{"formula": "2H-WS2", "sg": "P6_3/mmc", "xc": "GFN1-xTB (tight binding)", "remark": "doubtful: it relaxed to a cell whose proportions differ from the given one's by over 8%", "mean atomic volume [Å3/atom]": 17, "lab value": "volume 17.68 Å³/atom (diffraction)"}
{"formula": "FeNbSe4", "sg": "Cm", "case": "under biaxial strain of +1% in the (100) plane, other dimensions fixed", "xc": "DFT (LDA)", "electronic density of states at the Fermi level N(E_F) [states/eV per atom]": 0.360}
{"formula": "FeCoPt2", "sg": "Pmmm", "xc": "SevenNet-0 (machine-learned potential)", "mean atomic volume [Å3/atom]": 14}
{"formula": "YLuO3", "sg": "P3m1", "case": "(0001) biaxial strain, ε = +3.6%", "xc": "DFT-PBE", "lowest zone-centre optic mode frequency (negative when imaginary) [1/cm]": 114.1, "one-third of the trace of the high-frequency dielectric tensor": 4.408, "n_∞ (orientational average)": 2.100, "birefringence Δn (n_e − n_o)": -0.009}
{"formula": "EuY4Ge2Si2", "sg": "Cmce", "xc": "PBE+U", "magnetic moment per atom [Bohr magnetons per atom]": 0.0}
{"formula": "TaW2Co2", "sg": "I4/mmm", "xc": "MACE-MPA-0 (machine-learned potential)", "G_VRH [GPa]": 82.84, "polycrystalline Young's modulus (Hill) [GPa]": 224.1, "elastic stiffness c11 [GPa]": 336.5, "elastic stiffness c12 [GPa]": 244.8, "elastic stiffness c13 [GPa]": 186.1, "elastic stiffness c33 [GPa]": 373.0}
{"formula": "MgCrO4", "sg": "Cmcm", "case": "uniaxial strain ε = -1% along [001]", "xc": "DFT-PBEsol", "directionally averaged hole effective mass (harmonic mean) [m₀]": 2.018, "ΔE vs. the undeformed cell [meV/atom]": 0.431, "uniaxial tensile stress (negative in compression) [GPa]": -0.845}
{"formula": "TiAl", "sg": "P-6m2", "case": "(0001) biaxial strain, ε = -3%", "xc": "DFT (LDA)", "remark": "without LO-TO splitting", "highest Γ-point phonon frequency [1/cm]": 355}
{"formula": "ordered ZnS0.75Te0.25", "sg": "Cm", "case": "under biaxial strain of -3% in the (001) plane, other dimensions fixed", "xc": "HSE06@PBE", "calculated electronic band gap [eV]": 1.8}
{"formula": "ordered PbGe0.5Sn0.5", "sg": "P3m1", "xc": "r2SCAN+SOC", "density of states N(E) averaged over approximately E_F ± 0.2 eV [states/eV per atom]": 0.295}
{"formula": "Li2SnN2", "sg": "P-3m1", "case": "uniaxially strained by +1.5% along [0001], zero transverse strain", "xc": "PET-OMat-S (machine-learned potential)", "ΔE vs. the undeformed cell [meV/atom]": 1.136, "uniaxial tensile stress (negative in compression) [GPa]": 2.264}
{"formula": "TiCoGe", "sg": "P-62m", "xc": "DFT (LDA)", "density of states N(E) averaged over approximately E_F ± 0.2 eV [states/eV per atom]": 0.850, "largest atomic spin magnetic moment [μB]": 0.000}
{"formula": "Mn5Pd", "sg": "P-3m1", "xc": "MACE-MPA-0 (machine-learned potential)", "elastic stiffness c44 [GPa]": 16.06, "ν_VRH": 0.333}
{"formula": "ZrTiSi2", "sg": "Pmc21", "xc": "DFT-PBEsol", "enthalpy of formation [eV/atom]": -0.9}
{"formula": "monoclinic In2Ge2O7", "case": "(010) biaxial strain, ε = +1.2%", "xc": "HSE06@PBE", "calculated smallest direct gap [eV]": 3.368, "lab value": "unstrained In2Ge2O7 (C2/m): band gap 4.43 eV"}
{"formula": "ordered NbSeS0.5Te0.5", "case": "free-standing 2D crystal, uniaxially strained in-plane by +2%, normal to a shortest lattice vector", "xc": "DFT-PBEsol", "transverse in-plane strain ε_trans [%]": -0.886}